Computed values

Li3Cu4NbO8 (C2/m) (-1.2% uniaxial strain along [001]) was studied in MACE-MPA-0 (machine-learned potential), where its average volume per atom equals 10.0 Å³ per atom.

Within LAK, orthorhombic Ag2Cu3NiSn2 (Amm2) is found to have a calculated VBM–CBM gap of 0.00 eV.

Within LDA, BC8 elemental silicon (remark: doubtful) is found to have a θD from the mean sound velocity of 609.2 K. In the lab, it shows a Debye temperature of 517 K (polycrystal, calorimetric, low-temperature heat capacity).

rhombohedral CdZnC2S6 (R-3) was studied in r2SCAN+rVV10, where its calculated minimum vertical band gap equals 1.433 eV.

Within r2SCAN+rVV10, Pb2SnI6 (P-3m1) is found to have an orientationally averaged effective hole mass (harmonic average) of 3.117 mₑ, a Voigt–Reuss–Hill shear modulus of 7.25 GPa, a polycrystalline Young's modulus (Hill) of 18.64 GPa, an elastic stiffness constant C11 of 29.06 GPa and an elastic stiffness constant C12 of 9.24 GPa.

orthorhombic MnFe3Ni3Co (Pmm2) (pressurized to 3 GPa) was studied in PBEsol, where its unit cell dimension a equals 3.990 Å, its b lattice parameter equals 7.992 Å, its length of lattice vector c equals 5.415 Å, its theoretical density equals 8.800 g cm⁻³, its average nearest-neighbor distance ⟨dNN⟩ equals 2.385 Å and its shortest bond length from Co to its first coordination sphere equals 2.391 Å.

Within PBE+D3, orthorhombic zinc silicon nitride (+1.5% uniaxial strain parallel to [100]) is found to have a calculated VBM–CBM gap of 3.37 eV.

tetragonal niobium monophosphide (NbP) (I41md) ((001) biaxial strain, ε = -3%) was studied in PBEsol, where its average volume per atom equals 15.1 Å³ per atom.